{"compound": "AgCuS", "space_group": "Cmcm", "method": "PBEsol", "lattice parameter along the a axis [Å]": 3.916, "lattice constant b [Å]": 6.753, "lattice parameter c [Å]": 8.056, "density [g/cc]": 6.344, "average nearest-neighbor distance [Å]": 2.304, "minimum interatomic distance [Å]": 2.250, "lab value": "a = 4.06, b = 6.66, c = 7.99 Å (diffraction, on the paper's own axes), density = 6.26 g/cm³ (stromeyerite)"}
{"compound": "monoclinic As₄Ga₇PSb₂", "space_group": "Cm", "system": "As_Ga⁰ center (site 5 of 7), periodic cell with 42 atoms", "method": "r²SCAN", "calculated energy gap between occupied and unoccupied states [eV]": 0.000}
{"compound": "monoclinic BNT (NaBiTi₂O₆)", "space_group": "C2/m", "method": "PBE", "direction-averaged optical dielectric constant": 4.551, "direction-averaged n(0)": 2.133, "lab value": "Na0.5Bi0.5TiO3 (alloy, R3c): refractive index = 2.346 (film, at 2066 nm, ellipsometry)"}
{"compound": "beta-tritin tetranitride", "method": "r²SCAN", "electron band mass [mₑ]": 0.11}